Ga2Al3P2As3 (space group Imm2), (100) surface, 8.0 Å film
functional: PBE+D3(BJ)
remark: doubtful: it includes the strain energy of another functional's geometry
E_surf: 0.96 J/m^2

Zn₃CdGe₂Si₂O₁₂ (space group No. 1)
functional: MACE-MPA-0 (machine-learned potential)
bulk modulus B: 206 GPa

CoNi₃Si₈ (space group No. 47), neutral Co self-interstitial, 24-atom cell, from the pure elements
functional: DFT (PBEsol)
formation enthalpy: -0.14 eV

pyrite-type CdS2 (space group Pa-3), (001) surface, 15.7 Å film
functional: HSE06@PBE
ionization energy: 5.53 eV

B3 aluminum phosphide, (1 1 0) slab, 11.7 Å film
functional: DFT (PBE)
theoretical minimum direct band gap: 1.723 eV
lab value: bulk AlP (zincblende, F-43m): smallest direct gap = 3.63 eV (at zone centre, extrapolated to 0 K)

yttrium orthoaluminate (YAlO₃) (space group No. 167), (112̄0) slab, 10.6 Å film
functional: DFT (PBE)
mean distance to the closest neighbouring atom: 1.950 Å
slab thickness d between the centres of the outermost atoms: 9.867 Å
shortest interatomic distance: 1.830 Å

CoPd (space group R-3m), (11-20) surface, 9.4 Å film
functional: DFT (PBE)
N(E) within ~0.2 eV of EF: 1.256 states/eV per atom
spin polarisation near the Fermi level: -75.90 %
maximum local spin moment: 2.084 Bohr magnetons

CoCu (space group P63/mmc)
functional: SevenNet-0 (machine-learned potential)
lowest zone-centre optic mode frequency (negative when imaginary): 71.28 cm-1

ZnCdSSe (space group I212121)
functional: DFT (r2SCAN)
theoretical VBM–CBM gap: 1.49 eV
lab value: Cd0.5Zn0.5S0.5Se0.5 (wurtzite, P63mc): band gap = 2.45 eV (film, 300 K, optical transmission)

rutile vanadium dioxide, (0 0 1) slab, 4.2 Å film
functional: DFT (PBEsol)
E_surf: 1.65 J/m^2

Ag₅CuSn₂ (space group No. 6)
functional: PET-OMAD-S (machine-learned potential)
enthalpy of formation: -0.01 eV per atom

gallium phosphide (GaP), Si substituting for Ga, 12.5% Si
functional: revTPSS
remark: doubtful
total spin magnetic moment of the cell: 0.028 Bohr magnetons
maximum local spin moment: 0.001 Bohr magnetons

wurtz-stannite Li₂CdSnS₄, Cl substituting for S (site 2 of 3), 1 in 16
functional: HSE06@PBE
theoretical widest DOS gap near the Fermi level EF: 1.405 eV
theoretical ε(lowest unoccupied) − ε(highest occupied): 0.897 eV
total spin magnetic moment of the cell: 1 Bohr magnetons
maximum local spin moment: 0.188 Bohr magnetons
lab value: undoped Li2CdSnS4 (Pmn21): band gap = 3.26 eV (powder, diffuse reflectance)

β-silicon nitride (space group No. 176), O substituting for N (site 2 of 2), 1 in 16
functional: PBE+D3(BJ)
remark: doubtful: it includes the strain energy of another functional's geometry
substitution energy E_sub: 1.16 eV

TiRuO₄ (space group No. 113), (1 0 0) slab, 4.6 Å film
functional: MACE-MPA-0 (machine-learned potential)
E_surf: 0.92 J/m^2

B4 magnesium oxide
functional: LAK
remark: doubtful: it includes the strain energy of another functional's geometry
enthalpy of formation: -2.94 eV per atom
lab value: MgO (Fm-3m): formation enthalpy = -601.7 kJ/mol (298 K, Kubaschewski thermochemical tables)